the learned potential PET-OMATPES, at its own relaxed structure and not DFT's predicts that MnBO3 (space group C2/c) has an equilibrium volume predicted by a machine-learned interatomic potential of 8.99 Å³/atom, a MLIP formation energy (MLIP-relaxed structures) of -2.324 eV per atom and a MLIP energy above competing phases (MLIP-relaxed structures) of -4 meV atom⁻¹.
the learned potential PET-MAD, at its own relaxed structure and not DFT's gives La$_8$Si$_3$I$_4$ (space group R$\bar{3}$m) an equilibrium volume predicted by a machine-learned interatomic potential of 34.62 Å³/atom, a MLIP formation energy (MLIP-relaxed structures) of -1.054 eV per atom and a MLIP energy above competing phases (MLIP-relaxed structures) of 65 meV atom⁻¹.
the learned potential PET-OMATPES, at its own relaxed structure and not DFT's predicts that MnPt$_2$Se$_4$ (space group C2/m) has an equilibrium volume predicted by a machine-learned interatomic potential of 20.38 Å³/atom, a MLIP formation energy (MLIP-relaxed structures) of -0.453 eV per atom and a MLIP energy above competing phases (MLIP-relaxed structures) of 136 meV atom⁻¹.
the learned potential PET-MAD, at its own relaxed structure and not DFT's predicts that SnGeAsP (space group P4/nmm) has an equilibrium volume predicted by a machine-learned interatomic potential of 21.15 Å³/atom, a MLIP formation energy (MLIP-relaxed structures) of 0.084 eV per atom and a MLIP energy above competing phases (MLIP-relaxed structures) of 127 meV atom⁻¹.
the learned potential PET-MAD, at its own relaxed structure and not DFT's gives PdCuAuZn (space group P4/nmm) an equilibrium volume predicted by a machine-learned interatomic potential of 14.32 Å³/atom, a MLIP formation energy (MLIP-relaxed structures) of -0.297 eV per atom and a MLIP energy above competing phases (MLIP-relaxed structures) of 28 meV atom⁻¹.
the learned potential PET-OMat, at its own relaxed structure and not DFT's predicts that GdK₈Ge (space group Cmcm) has an equilibrium volume predicted by a machine-learned interatomic potential of 59.88 Å³/atom, a MLIP formation energy (MLIP-relaxed structures) of -0.105 eV per atom and a MLIP energy above competing phases (MLIP-relaxed structures) of 64 meV atom⁻¹.
the learned potential PET-OMATPES, at its own relaxed structure and not DFT's predicts that Cr2CCl2 (space group R-3m) has an equilibrium volume predicted by a machine-learned interatomic potential of 15.74 Å³/atom, a MLIP formation energy (MLIP-relaxed structures) of -0.791 eV per atom and a MLIP energy above competing phases (MLIP-relaxed structures) of 136 meV atom⁻¹.
the learned potential PET-MAD, at its own relaxed structure and not DFT's predicts that SrLa$_2$CuO$_5$ (space group P2$_1$/m) has an equilibrium volume predicted by a machine-learned interatomic potential of 15.98 Å³/atom, a MLIP formation energy (MLIP-relaxed structures) of -2.797 eV per atom and a MLIP energy above competing phases (MLIP-relaxed structures) of 121 meV atom⁻¹.
the learned potential PET-OMat, at its own relaxed structure and not DFT's gives Li$_6$SmOs (space group P4/mmm) an equilibrium volume predicted by a machine-learned interatomic potential of 20.07 Å³/atom, a MLIP formation energy (MLIP-relaxed structures) of 0.112 eV per atom and a MLIP energy above competing phases (MLIP-relaxed structures) of 160 meV atom⁻¹.
the learned potential PET-OMATPES, at its own relaxed structure and not DFT's predicts that TaNi$_4$Ir$_4$Si (space group P4/mmm) has an equilibrium volume predicted by a machine-learned interatomic potential of 12.72 Å³/atom, a MLIP formation energy (MLIP-relaxed structures) of -0.336 eV per atom and a MLIP energy above competing phases (MLIP-relaxed structures) of 142 meV atom⁻¹.
the learned potential PET-MAD, at its own relaxed structure and not DFT's gives LiBeN (space group Pna2$_1$) an equilibrium volume predicted by a machine-learned interatomic potential of 7.45 Å³/atom, a MLIP formation energy (MLIP-relaxed structures) of -0.855 eV per atom and a MLIP energy above competing phases (MLIP-relaxed structures) of 148 meV atom⁻¹. As measured, LiBeN (P21/c) has a volume of 8.58 Å³/atom (diffraction).
the learned potential PET-MAD, at its own relaxed structure and not DFT's predicts that Rb$_4$CuO$_2$I$_2$ (space group Ibam) has an equilibrium volume predicted by a machine-learned interatomic potential of 33.29 Å³/atom, a MLIP formation energy (MLIP-relaxed structures) of -1.350 eV per atom and a MLIP energy above competing phases (MLIP-relaxed structures) of 77 meV atom⁻¹.
the learned potential PET-MAD, at its own relaxed structure and not DFT's gives La$_3$SiBi$_2$ (space group P$\bar{3}$m1) an equilibrium volume predicted by a machine-learned interatomic potential of 34.41 Å³/atom, a MLIP formation energy (MLIP-relaxed structures) of -1.011 eV per atom and a MLIP energy above competing phases (MLIP-relaxed structures) of 115 meV atom⁻¹.
the learned potential PET-MAD, at its own relaxed structure and not DFT's predicts that SrTe$_2$ (space group P4/nmm) has an equilibrium volume predicted by a machine-learned interatomic potential of 34.14 Å³/atom, a MLIP formation energy (MLIP-relaxed structures) of -1.242 eV per atom and a MLIP energy above competing phases (MLIP-relaxed structures) of 143 meV atom⁻¹.
the learned potential PET-OMat, at its own relaxed structure and not DFT's predicts that Hg₃Pd₄Nd (space group I4/mmm) has an equilibrium volume predicted by a machine-learned interatomic potential of 20.83 Å³/atom, a MLIP formation energy (MLIP-relaxed structures) of -0.398 eV per atom and a MLIP energy above competing phases (MLIP-relaxed structures) of 75 meV atom⁻¹.
the learned potential PET-OMATPES, at its own relaxed structure and not DFT's gives VCrSiP (space group P2$_1$/m) an equilibrium volume predicted by a machine-learned interatomic potential of 13.12 Å³/atom, a MLIP formation energy (MLIP-relaxed structures) of -0.469 eV per atom and a MLIP energy above competing phases (MLIP-relaxed structures) of 156 meV atom⁻¹.